At the DFT-PBEsol level, the (100) surface of PdNi3 (space group Pmmn) (8.3 Å film) shows a computed E_g of 0.00 eV. According to hybrid DFT (HSE06), CdHg2S3 (space group P3m1) has a computed E_g of 0.61 eV. According to HSE06@PBE, Pb2MoWO8 (space group I-4) has a computed E_g of 4.18 eV. At the WC level, wolframite-type scandium tantalate (space group P2/c, no. 13) shows a computed E_g of 4.17 eV. According to PBE0@PBE, Sr2MgH6 (space group P-3m1) has a computed E_g of 4.40 eV. At the DFT-PBE level, LiMgPdHg (space group F-43m) shows a computed E_g of 0.00 eV. At the DFT (LDA) level, β-zirconium diiodide shows a computed E_g of 0.19 eV. As measured, ZrI2 (Pmn21) has a band gap of 0.1 eV (β (WTe2 type), approximate, electrical). According to PBE0@PBE, CdZnSSe (space group P3m1, no. 156) has a computed E_g of 2.71 eV. Experimentally, Cd0.5Zn0.5S0.5Se0.5 (wurtzite, P63mc) has a band gap of 2.43 eV (film, 300 K, optical transmission).